In experiments on CoO (Fm-3m), the formation enthalpy is -57.5 kcal/mol (298 K, crystalline). At the r2SCANh level, rock-salt CoO (space group Fm-3m) shows a formation energy of -1.38 eV per atom. In experiments on Sb2O3 (Pccn), the optical gap is 3.3 eV (orthorhombic). At the r2SCAN+D4 level, orthorhombic antimony sesquioxide (space group Pccn, no. 56) shows a calculated bandgap energy of 2.43 eV. According to r2SCAN, Rb<sub>2</sub>LiScF<sub>6</sub> (space group P6<sub>3</sub>mc, no. 186) has a crystallographic density D<sub>x</sub> of 3.74 g cm⁻³, an energy above the convex hull of competing phases of 11 meV/atom and an energy of cohesion of 4.83 eV per atom. When LiV2O5 (Cmcm) is measured, the volume is 12.53 Å³/atom (diffraction). At the r2SCAN+U+rVV10 level, LiV<sub>2</sub>O<sub>5</sub> (space group Cmc2<sub>1</sub>, no. 36) shows a volume per atom of 12.3 Å3/atom. At the r2SCAN+U level, K<sub>2</sub>LiMnF<sub>6</sub> (space group I4/mmm, no. 139) shows a volume per atom of 12.8 Å3/atom. According to r2SCAN, RbLaTiO<sub>4</sub> (space group P4/nmm, no. 129) has a calculated bandgap energy of 2.25 eV. According to r2SCAN, ScMg5Au4 (space group Pmn21) has a formation energy of -0.59 eV per atom. At the r2SCAN+rVV10 level, tetraphosphorus nonaoxide (P<sub>4</sub>O<sub>9</sub>) (space group R-3c, no. 167) shows a volume per atom of 12.2 Å3/atom.